Simulation summary

Measurements on IrO2 (P42/mnm) find a volume of 10.68 Å³/atom (diffraction). Calculations on pyrite iridium oxide with PBEsol yield a volume of 10 Å³/atom. With r²SCAN, we obtain for the (001) MnP-type platinum monogermanide surface (space group Pnma) (slab thickness = 9.1 Å) a work function of 4.8 eV. With PBE, we obtain for In3 P1 Sb2 (space group P3m1) a lattice constant a of 4.534 Å and a lattice constant c of 11.13 Å. In the lab, Au (fcc, Fm-3m) shows a mean surface energy of 1.4 J/m² (solid surface tension). Calculations on a (111)-oriented surface of Au (gold) (slab thickness = 14.4 Å) with EAM (force field) yield a surface energy of 1.2 J/m2. With HSE06, we obtain for In2GaAlAs4 (space group Pmm2) a calculated band gap of 1.1 eV. With PBE, we obtain for Sb(Te) in a sheet of Se1 Te1 Ti1 (sublattice concentration 1/12) a substitution energy of 1.0 eV. With PBEsol, we obtain for Ta2NbCo3Ge2Si (space group Amm2) a volume of 14 Å³/atom. Experimentally, As1 O4 P1 (Pnma) has a volume of 12.71 Å³/atom (diffraction). Calculations on As1 O4 P1 (space group Pnma) with LDA (remark: doubtful: it relaxed to a cell whose proportions differ from the given one's by over 8%) yield a volume of 12 Å³/atom.